First-principles data

compound, space group, expt., method, average volume per atom [Å3/atom]
Ti₇In₅, C2/m, -, DFT-r2SCAN, 19
CsK2LaBr6, R3, -, r²SCAN+rVV10, 41
MnNiRh2, P4/mmm, -, DFT-r2SCAN, 13
WRh2Cu, Pmmn, -, DFT-r2SCAN, 14
Zr8C3O2, C2/m, -, DFT-r2SCAN, 15
La₂AlGe₂, C2/m, -, DFT-r2SCAN, 25
Y₁₁Mg₉Cu₄, Cmmm, -, DFT-r2SCAN, 25
Ga₈As₇N, F4̄3m, -, DFT-r2SCAN, 21
K₃Ce₂AcSe₆, C2/m, -, r²SCAN+rVV10, 32
Ge₃O₄, Pbam, -, DFT-r2SCAN, 13
Y₂Ga₂Al, P4/mbm, -, DFT-r2SCAN, 22
FeNi₃, Imm2, FeNi3 (Pm-3m): volume = 11.14 Å³/atom (diffraction), DFT-r2SCAN, 11